Ba2NbO3N (space group Immm) | r2SCAN with spin–orbit coupling | energy separation of the spin-split valence bands 0.00 meV | VB spin-splitting coefficient α 0.00 eV Å | energy separation of the spin-split conduction bands 0.00 meV | spin-splitting coefficient α for conduction electrons 0.00 eV Å
Bi2ClGdO4 (space group P4/mmm, no. 123) | r2SCAN meta-GGA | largest sphere-integrated spin magnetic moment 6.89 μ_B
Ca3RhSr (space group P-1, no. 2) | r2SCAN meta-GGA | C44 9.3 GPa | C55 8.9 GPa | C66 13.2 GPa | C14 3.5 GPa | C15 -2.7 GPa | C16 0.4 GPa
BaO3Pd (space group P63mc, no. 186) | r2SCAN meta-GGA | K_0 70 GPa
BiCaSr (space group P4/nmm, no. 129) | r2SCAN+rVV10 | modulus of the Ca atomic spin moment with SO coupling 0.23 μ_B | total spin moment M_spin with spin–orbit coupling (SOC) 0.99 μB per formula unit
Ag3Ba2Mg6 (space group P-62m, no. 189) | r2SCAN meta-GGA | 400–700 nm absorption cross section per volume of a sphere in water in the small-particle limit 27 μm²/μm³ | 700–1350 nm absorption cross section per volume of a sphere in water in the small-particle limit 3.4 μm²/μm³
EuF6Th (space group Cmme, no. 67) | r2SCAN meta-GGA | formation enthalpy -4.29 eV/atom
V2O3F (space group Cmcm) | r2SCAN+U | fluorine electric field gradient (V_zz) -7.54 ×10²¹ V/m² | asymmetry parameter of the electric field gradient at F 0.38
BiTi (space group P63/mmc, no. 194) | r2SCAN meta-GGA | largest sphere-integrated spin magnetic moment 0.63 μ_B | energy of the most stable non-altermagnetic spin configuration with respect to the most stable altermagnetic one -5.7 meV per magnetic atom
C14H20N4S (space group P21, no. 4) | r2SCAN+rVV10 | sulfur electric field gradient (V_zz) 20.9 ×10²¹ V/m² | asymmetry parameter of the electric field gradient at S 0.52 | magnitude of C_Q(S) 35.1 MHz | highest S NQR frequency 18.3 MHz
B2CdF8 (space group C2/c, no. 15) | r2SCAN meta-GGA | cell volume per atom 12.6 A^3/atom [lab value: B2CdF8 (Pbca): volume = 12.00 Å³/atom (293 K, diffraction)]
BiGa5Sr5 (space group P-6m2, no. 187) | r2SCAN meta-GGA | shortest Ga–Ga distance 2.68 Å | d_NN(Sr–Ga) 3.28 Å | d_NN(Sr–Bi) 3.34 Å
BaGa4Ir2Pd (space group R-3m, no. 166) | r2SCAN meta-GGA | cell volume per atom 19.0 A^3/atom
Cs2I5STa (space group I4mm, no. 107) | r2SCAN+rVV10 | average Bader volume of Cs 38.9 Å³ | average Bader volume of Ta 14.0 Å³ | average Bader volume of S 37.2 Å³ | average Bader volume of I 46.8 Å³
ordered Hf0.5Zr0.5Se3 (space group Pm, no. 6) | r2SCAN+rVV10 | shortest Se–Se distance 2.35 Å | d_NN(Hf–Se) 2.71 Å | d_NN(Zr–Se) 2.73 Å
Cl8Cs6Ra (space group Fm-3m, no. 225) | r2SCAN+rVV10 | average Bader volume of Cs 39.8 Å³ | average Bader volume of Ra 31.8 Å³ | average Bader volume of Cl 39.2 Å³
ordered CaGa1.5Al2.5 (space group Ibam, no. 72) | r2SCAN meta-GGA | cell volume per atom 20.2 A^3/atom
Al3Ge3INa4O12 (space group P-43n, no. 218) | r2SCAN meta-GGA | occupation n_3p per Al atom 0.7 | normalized first moment of the occupied Al 3p projected density of states about the VBM -3.34 eV | occupation n_4s per Ge atom 0.5 | normalized first moment of the occupied Ge 4s projected density of states about the VBM -7.41 eV | occupation n_4p per Ge atom 1.0 | normalized first moment of the occupied Ge 4p projected density of states about the VBM -4.19 eV
SrCa2BiN (space group P4/mmm) | r2SCAN+rVV10 | in-plane (ab) hole effective mass 0.47 mₑ | hole effective mass along [001] 0.13 mₑ
NiSc (space group Cmcm, no. 63) | r2SCAN meta-GGA | reflectivity for light of wavelength 450 nm 49 % | reflectivity for light of wavelength 550 nm 55 % | reflectivity for light of wavelength 633 nm 54 % | reflectivity for light of wavelength 650 nm 55 %
Sr2CaPd4In3 (space group P-4m2) | r2SCAN meta-GGA | average Bader volume of Sr 20.9 Å³ | average Bader volume of Ca 14.5 Å³ | average Bader volume of Pd 28.3 Å³ | average Bader volume of In 25.0 Å³
AuDyGe (space group P63mc, no. 186) | r2SCAN meta-GGA | ε_2 at 0.5 eV excluding the intraband (Drude) term 14 | ε_2 at 0.75 eV excluding the intraband (Drude) term 13 | ε_2 at 1 eV excluding the intraband (Drude) term 11 | ε_2 at 1.25 eV excluding the intraband (Drude) term 13 | ε_2 at 1.5 eV excluding the intraband (Drude) term 17 | ε_2 at 2 eV excluding the intraband (Drude) term 37
Ac2Mn2O3Se2 (space group I4/mmm, no. 139) | r2SCAN meta-GGA | mean Mn spin moment together with the spin it induces in its surroundings 5 μ_B
AuBa2P2Pd (space group P-6m2, no. 187) | r2SCAN+rVV10 | formation enthalpy -1.07 eV/atom
Pd4TaV (space group C2/m, no. 12) | r2SCAN meta-GGA | plasma frequency 3.02 eV | root-mean-square Fermi velocity 3.55 ×10⁵ m/s | ρ_0 × λ 21.3 ×10⁻¹⁶ Ω m² | ħω_p,min 2.65 eV | largest principal plasma frequency 3.36 eV | ρ_0λ along the best axis 17.0 ×10⁻¹⁶ Ω m²
AlNiRuZn (space group Pmmm, no. 47) | r2SCAN meta-GGA | occupation n_3p per Al atom 2.3 | occupied Al 3p band centre relative to E_F -3.99 eV
Ca2Mg(NO3)6·12H2O (space group R-3, no. 148) | r2SCAN+rVV10 | cell volume per atom 9.3 A^3/atom
Mn2SbTi (space group Fm-3m, no. 225) | r2SCAN meta-GGA | average Mn Bader charge 0.02 e | average Ti Bader charge 0.95 e | average Sb Bader charge -1.00 e
CoO6RhTe (space group P-31c, no. 163) | r2SCAN+U | density of states at the Fermi energy 0.43 per eV per atom
AgO6V2 (space group P-1, no. 2) | r2SCAN meta-GGA | K/G 2.15 | longitudinal elastic wave velocity (v_l) 5.71 km/s | sound velocity v_T (shear mode) 3.06 km/s | average sound speed v_avg 3.42 km/s | Debye temp. 450 K | lower limit of lattice thermal conductivity 1.3 W m⁻¹ K⁻¹
La5OP4 (space group I4, no. 79) | r2SCAN+rVV10 | plasma frequency 2.61 eV | root-mean-square Fermi velocity 5.36 ×10⁵ m/s | ρ_0 × λ 39.8 ×10⁻¹⁶ Ω m² | ħω_p,min 2.38 eV | largest principal plasma frequency 3.01 eV | ρ_0λ along the best axis 31.0 ×10⁻¹⁶ Ω m²
F6NaNp (space group Fm-3m, no. 225) | r2SCAN shifted to the HSE06 gap | lowest photon energy with direct absorption coefficient α_dir ≥ 10 μm⁻¹ 6.58 eV | direct optical absorption coefficient α at λ = 589 nm 0.00 per μm | ideal PCE at 0.5 μm absorber thickness (direct transitions only) 0.1 %